compound & symmetry & system & functional & remark & theoretical band gap [eV] & experiment \\
\hline
ZrCo2Sb & P63/mmc & - & HSE12 & - & 0.00 & - \\
carbon disulfide & P4₂/mnm, no. 136 & - & r2SCAN+D3(BJ) & - & 3.16 & - \\
Ta3CoNi2Si3 & P3m1 & - & hybrid DFT (HSE06) & - & 0.00 & - \\
YSc₂InN & P4/mmm, no. 123 & under biaxial strain of +3% in the (100) plane, other dimensions fixed & DFT (r2SCAN) & - & 0.00 & - \\
Co₂PdNi₉ & P4/mmm, no. 123 & - & SCAN+rVV10 & - & 0.00 & - \\
Ag₃InAl₂Se₆ & I4̄2d, no. 122 & - & HSEsol & - & 1.68 & - \\
CaCdPH & P63mc & -1% biaxial strain in the (0001) plane & hybrid DFT (HSE06) & - & 1.86 & - \\
Ba2ZrTiN4 & P4mm & - & r2SCANh & - & 1.85 & - \\
HfO2 & Pbcn & - & evGW@r2SCAN & - & 7.31 & HfO2 (phase not stated): band gap 5.5 eV (bulk) \\
FeNi3S4 & P-43m & +2% biaxial strain in the (001) plane & DFT (r2SCAN) & - & 0.00 & - \\
CuCd₂GaS₄ & I4̄2m, no. 121 & - & DFT (LDA) & - & 0.43 & - \\
magnesium telluride & P4₂/mnm, no. 136 & - & WC & - & 2.35 & MgTe (phase not stated): band gap 3.5 eV (approximate) \\
Sr₂FeO₃H & Immm, no. 71 & - & DFT (r2SCAN) & - & 0.00 & - \\
Zr3AlTe & Cmcm & - & HSEsol & - & 0.00 & - \\
ScGe₂BiSe₅ & R3m, no. 160 & - & HSE03 & - & 0.25 & - \\
CaCuO₂ & Cmmm, no. 65 & +1.5% (010) biaxial strain & HISS & doubtful & 0.20 & unstrained CaCuO2 (P4/mmm): band gap 1.5 eV \\
CuGeSe₂ & R3̄m, no. 166 & - & DFT-PBEsol & - & 0.00 & - \\
C₁₂H₄Cl₄S₄ & P2₁/c, no. 14 & external pressure of 1 GPa & DFT (LDA) & - & 2.01 & - \\
Co₂S & Cmcm, no. 63 & under +3% shear between [001] and [100] & DFT (LDA) & - & 0.00 & - \\
Re₅Ga & Cmmm, no. 65 & - & TM & - & 0.00 & - \\
Ge₈Bi₂AsP₃ & Pm, no. 6 & - & HSEsol+SOC & - & 0.00 & - \\
C₂₂H₁₇N & C2, no. 5 & external pressure of 4 GPa & non-SCC DFTB+LJ (tight binding) & - & 3.53 & - \\
SrCu2O2 & I41/amd & -1.5% biaxial strain in the (100) plane & DFT-PBEsol & - & 1.65 & unstrained SrCu2O2 (tetragonal, I41/amd): optical gap 3.3 eV (direct, approximate) \\
Ta₄VCr₅ & P4/mmm, no. 123 & - & r2SCAN+rVV10 & - & 0.00 & - \\
TaNb₃Co₂Si₄ & C2, no. 5 & - & hybrid DFT (HSE06) & - & 0.00 & - \\
Ca₄ZnO₅ & I4, no. 79 & +1% (001) biaxial strain & DFT (LDA) & - & 3.08 & - \\
Li₂NbVS₄ & P6̄m2, no. 187 & - & r2SCAN0 & - & 1.32 & - \\
Ba3In2O6 & I4/mmm & - & SCAN0 & - & 3.13 & band gap 2.8 eV (tetragonal, powder) \\
Hf₂S₃Te & P3m1, no. 156 & - & HSE06+D3(BJ) & - & 0.00 & - \\
Au₂Se & P3̄m1, no. 164 & - & hybrid DFT (HSE06) & - & 0.00 & - \\
Co₄NiPt₄Cu & Cm, no. 8 & external pressure of 3 GPa & DFT-PBEsol & - & 0.00 & - \\
MgZn3Se2Te2 & Pmm2 & - & DFT-PBEsol & - & 1.11 & - \\